| formula | symmetry | case | experimental value | method | remark | result |
|---|---|---|---|---|---|---|
| InH3 | R-3c | at 10 GPa | - | PBEsol+D3(BJ) | - | density of states within about 0.2 eV of the Fermi level 0.053 states/eV per atom |
| 1T-HfS$_2$ | #164 | -1% uniaxial strain along [0001] | - | TASK | - | hole mass (harmonic mean over directions) 0.909 m_e |
| NbW2Al5 | P4/mmm | - | - | PBEsol | doubtful: the cell is unstable against strain in DFT | elastic constant C11 158.1 GPa; elastic constant C12 216.8 GPa; elastic constant C13 132.5 GPa; elastic constant C33 208.5 GPa; elastic constant C44 102.2 GPa |
| Mg2Pb3S3Se2 | Imm2 | +2% biaxial strain in the (001) plane | - | r2SCAN | - | mean electron effective mass 0.27 m_e |
| monoclinic Ir$_4$Rh$_2$NiAl$_7$ | #12 | - | - | HSE06 | - | volume 13.1 Å³/atom |
| tetragonal Ca$_2$MgPt$_4$Ge$_3$ | #115 | - | - | HSE06 | - | formation energy -0.90 eV/atom |
| tetragonal Ca$_2$Au$_5$Al$_2$ | #123 | +1% biaxial strain in the (100) plane, other dimensions held | - | SG4 | doubtful | density of states within about 0.2 eV of the Fermi level 0.416 states/eV per atom |
| stannite Cu$_2$ZnSiTe$_4$ | - | +2.4% biaxial strain in the (001) plane | unstrained Cu2ZnSiTe4 (stannite, I-42m): a = 5.972, c = 11.797 Å (300 K), density = 5.77 g/cm³ (300 K, X-ray) | HSE06 | - | lattice constant a 6.137 Å; lattice constant c 11.66 Å; density 5.530 g/cm³; mean distance to the nearest neighbour 2.585 Å; shortest distance from Zn to its first shell of neighbours 2.723 Å; longest distance from Zn to its first shell of neighbours 2.723 Å |
| tetragonal YB$_2$C$_2$ | #127 | - | - | optB88-vdW | doubtful: it includes the strain energy of another functional's geometry | formation energy -0.56 eV/atom |
| tetragonal Mo | #139 | - | Mo (Im-3m): volume = 15.57 Å³/atom (diffraction) | LDA | - | volume 15.4 Å³/atom |
| CaBi2NbO6 | R3 | - | - | WC | - | density of states within about 0.2 eV of the Fermi level 0.222 states/eV per atom |
| rhombohedral InAl$_4$N$_2$P$_3$ | #160 | +2% biaxial strain in the (0001) plane | - | PBEsol | - | volume 17.7 Å³/atom |
| rhombohedral Rb$_3$NbSeTe$_3$ | #160 | - | - | PET-OMat-S (machine-learned potential) | - | elastic constant C11 12.24 GPa; elastic constant C12 8.62 GPa; elastic constant C13 7.53 GPa; elastic constant C33 19.58 GPa; elastic constant C44 4.72 GPa |
| orthorhombic Ba$_2$CuO$_3$ | #71 | +1.2% uniaxial strain along [010] | - | PET-OMAD-S (machine-learned potential) | - | volume 16.8 Å³/atom |
| ZnRhCo2C | P4/mmm | - | - | SevenNet-0 (machine-learned potential) | - | lowest optical phonon at the zone centre (negative if imaginary) -215.8 cm⁻¹ |
| LaBi2 | Cmce | - | - | SevenNet-l3i5 (machine-learned potential) | - | volume 33.8 Å³/atom |
| Mn2C | Pnnm | spins parallel | - | HSE12 | - | density of states within about 0.4 eV of the Fermi level 0.254 states/eV per atom; spin polarisation near the Fermi level -31.37 %; largest spin moment on one atom 2.717 μB |
| LaPtGaO6 | P312 | - | - | OFR2 | - | density of states within about 0.2 eV of the Fermi level 0.878 states/eV per atom |
| monoclinic K2Mn2STeSe | Cm, #8 | - | - | MACE-MPA-0 (machine-learned potential) | - | bulk modulus 18 GPa |
| monoclinic LiSb$_3$O$_8$ | #14 | - | - | r2SCAN | - | static dielectric constant 11.6 |
| orthorhombic InAlS$_2$Se | #36 | - | - | rev-vdW-DF2 | - | hole mass (harmonic mean over directions) 0.795 m_e; shear modulus (Hill average) 19.25 GPa; Young's modulus (Hill average) 49.01 GPa; Poisson's ratio (Hill average) 0.273 |
| CsCl-type CoSi | #221 | - | - | PBEsol | doubtful: the cell is unstable against strain in DFT | elastic constant C11 196.5 GPa; elastic constant C12 243.3 GPa; elastic constant C44 80.03 GPa |
| Os3O6Br5Cl | Fmm2 | - | - | r2SCAN+rVV10 | - | density of states within about 0.4 eV of the Fermi level 0.659 states/eV per atom |
| tetragonal La$_2$Ru$_3$CoZn$_4$ | #115 | - | - | HSE12s | doubtful | spin polarisation near the Fermi level 13.73 % |
| Ni2AgPb | I4/mmm | - | - | PBEsol | - | volume 14.8 Å³/atom |
| monoclinic ordered Hf$_{0.5}$Ti$_{0.5}$S$_{0.5}$Se$_{1.5}$ | #6 | - | - | rev-vdW-DF2 | - | volume 22.5 Å³/atom |
| monoclinic PbSnO$_3$ | #12 | +1.5% biaxial strain in the (001) plane, other dimensions held | unstrained PbSnO3 (Fd-3m): band gap = 2.8 eV (powder, UV-vis diffuse reflectance) | HSE06 | - | computed smallest direct gap 3.224 eV |
| hexagonal V$_3$Nb$_3$Ge$_2$Si | #189 | spins ferromagnetic | - | LAK | - | density of states within about 0.4 eV of the Fermi level 0.319 states/eV per atom; spin polarisation near the Fermi level -13.35 %; largest spin moment on one atom 1.523 μB |
| tetragonal ordered Ga$_{0.2}$Al$_{0.8}$Sb$_{0.4}$As$_{0.6}$ | #119 | - | - | MACE-MPA-0 (machine-learned potential) | - | formation energy -0.33 eV/atom |
| trigonal Ru$_2$AgCu$_5$ | #156 | - | - | LDA | - | density of states within about 0.2 eV of the Fermi level 0.785 states/eV per atom |
| tetragonal CaAg$_6$Ga$_2$ | #123 | - | - | MACE-MPA-0 (machine-learned potential) | doubtful: it relaxed to a cell whose proportions differ from the given one's by over 8% | shear modulus (Hill average) 16.86 GPa; Young's modulus (Hill average) 46.05 GPa; elastic constant C11 77.78 GPa; elastic constant C12 32.83 GPa; elastic constant C13 59.79 GPa; elastic constant C33 80.04 GPa |
| tetragonal ordered BaAg$_2$In$_{1.5}$Ga$_{0.5}$ | #115 | - | - | LDA | doubtful | density of states within about 0.2 eV of the Fermi level 0.670 states/eV per atom |